GFN1-xTB (tight binding) run on AsB3N4 [P-43m], on the lattice of InB3N4 finished: calculated lowest direct bandgap = 1.049 eV
PET-OMAD-S (machine-learned potential) run on 2H-AgCoO2 [P63/mmc] finished: B_0 = 176 GPa
PET-OMAD-S (machine-learned potential) run on CsCl-type RuAl, at 6 GPa finished: cell volume per atom = 13 A^3/atom [observed: RuAl (Pm-3m) at ambient pressure: volume = 13.39 Å³/atom (diffraction)]
DFT (PBEsol) run on antiperovskite Sc3AlC [Pm-3m] finished: cell volume per atom = 18 A^3/atom